Computed values

[HSE06] cubic lanthanum ruthenium aluminum oxide (La2RuAlO6) [Fm-3m, no. 225]: largest spin moment on one atom = 0.590 μB
[PBE] SnS [Cmcm], on the lattice of SnSe: calculated smallest direct gap = 0.791 eV; vs lab value: unstrained SnS (alpha-SnS, orthorhombic Pnma): smallest direct gap 1.3 eV (single crystal, 300 K, spectroscopic ellipsometry)
[r2SCAN+rVV10] LaOBiS2, sheet, +3% biaxial strain in its plane: calculated smallest direct gap = 1.221 eV
[HSE06] orthorhombic lutetium yttrium nitride (Lu2YN3) [Immm, no. 71]: calculated band gap = 0.98 eV
[PBEsol] tetragonal W-Co-Al compound W2CoAl5 [P4/mmm, no. 123], +1.5% uniaxial strain along [100], other dimensions held: magnetic moment = 0.21 μB per atom
[PBEsol] hexagonal titanium aluminum carbide (Ti3Al3C5) [P6_3/mmc, no. 194], +2% biaxial strain in the (0001) plane: volume = 10.9 Å³ per atom
[PBE] orthorhombic HfTiGe2Si2 [F222, no. 22], -1.6% biaxial strain in the (010) plane: calculated band gap = 0.00 eV
[r2SCAN] monoclinic Ge2Sb2S5 [Cm, no. 8], +2% biaxial strain in the (001) plane: volume = 24.7 Å³ per atom
[MS2] wurtzite Si0.5Ge0.5: calculated smallest direct gap = 0.986 eV
[LDA] sphalerite (zinc monosulfide): shear modulus (Hill average) = 36.92 GPa, Young's modulus (Hill average) = 96.85 GPa, elastic constant C11 = 115.7 GPa, elastic constant C12 = 70.64 GPa, elastic constant C44 = 51.41 GPa; vs lab value: shear modulus 32.3 GPa (sphalerite, isotropic polycrystal average), Young's modulus 75 GPa (zincblende), C11 104.6 GPa (zincblende, 300 K), C12 66.6 GPa (zincblende), C44 44.83 GPa (cubic, single crystal, 300 K, ultrasonic)
[PBEsol] cubic K2SnCl6 (potassium chlorostannate) [Fm-3m, no. 225], at 1 GPa (remark: doubtful): hole mass (harmonic mean over directions) = 1.229 m_e
[LDA] tetragonal GeGa2Te4 [I-4m2, no. 119] (remark: doubtful: it includes the strain energy of another functional's geometry): formation energy = -0.05 eV per atom
[PBE] Pb3CdSeTe3 [Pmmm] (remark: without LO-TO splitting): highest zone-center phonon = 117 cm⁻¹
[SevenNet-l3i5 (machine-learned potential)] triclinic Zr7N4O8 [P-1, no. 2]: formation energy = -2.67 eV per atom
[PBEsol] monoclinic GaNbO4 (gallium orthoniobate) [C2/m, no. 12], -0.75% biaxial strain in the (010) plane: longest distance from O to its first shell of neighbours = 2.162 Å, strain normal to the (010) plane = 0.613 %
[SevenNet-0+D3(BJ) (machine-learned potential)] monoclinic ordered KCl0.5Br0.5 [Cm, no. 8]: energy relative to the C2/m order = -0.923 meV/atom
[PBE] monoclinic hafnium zirconium oxide (HfZr2O6) [C2, no. 5], -1% uniaxial strain along [001]: electron effective mass = 0.64 electron masses
[PBE] trigonal lanthanum bismuth lutetium oxide (LaBiLu2O6) [P-3m1, no. 164]: electron effective mass = 0.52 electron masses
[PBEsol] ordered WSe1.5S0.5, freestanding sheet, +1.2% biaxial strain in its plane (remark: doubtful): electron affinity = 3.74 eV
[PBEsol] zinc-blende gallium(III) antimonide: lattice constant a = 6.111 Å, density = 5.573 g/cm³, mean distance to the nearest neighbour = 2.646 Å; vs lab value: a = 6.118 Å (zinc blende), density 5.62 g/cm³ (298 K)
[LDA] monoclinic ordered Ga0.5In1.5O3 [Cm, no. 8], +2.4% biaxial strain in the (001) plane (remark: doubtful): hole mass (harmonic mean over directions) = 1.948 m_e
[r2SCAN] tetragonal Hf3GeO8 [P4/mmm, no. 123]: volume = 10.4 Å³ per atom
[PBEsol] tetragonal Sr-Al compound SrAl4 [I4/mmm, no. 139], +3% biaxial strain in the (110) plane: density of states within about 0.2 eV of the Fermi level = 0.299 states/eV per atom, energy relative to the unstrained cell = 14.71 meV/atom, mean in-plane stress, positive in tension = 3.400 GPa
[MACE-MPA-0 (machine-learned potential)] monoclinic iron zinc oxide (FeZnO2) [C2/m, no. 12] (remark: not the ground state; doubtful: it relaxed to a cell whose proportions differ from the given one's by over 8%): volume = 10.5 Å³ per atom